monoclinic TaAsO [P21/c] by DFT (r2SCAN) => E_form -1.39 eV/atom
hexagonal ordered W0.75Mo0.25S2 [P-6m2], (0001) in-plane biaxial strain of +2.25% by PBE+D3(BJ) => direction-averaged hole mass mh (harmonic mean) 0.594 m₀, E_strained − E_unstrained 15.26 meV atom⁻¹, average of the two in-plane principal stresses (tension taken as positive) 6.185 GPa
aluminium arsenide by DFT (LDA) => atomic volume 22.5 A^3/atom; vs expt.: volume 22.67 Å³/atom (diffraction)
monoclinic Au5Cu3Sn8 [P2/m], uniaxial strain ε = +2% along [001] by PET-MAD-S 1.6 (machine-learned potential) => E_strained − E_unstrained 2.887 meV atom⁻¹, uniaxial stress (+ tensile, − compressive) 2.091 GPa